Simulation summary

A15 Mo3Pt (Pm-3n) was studied in DFT-r2SCAN, where its lattice parameter along the a axis equals 4.990 Å, its ρ_calc equals 12.91 g/cm^3 and its mean nearest-neighbour distance equals 2.569 Å. When Mo3Pt (Pm-3n) is measured, a = 4.987 Å (diffraction).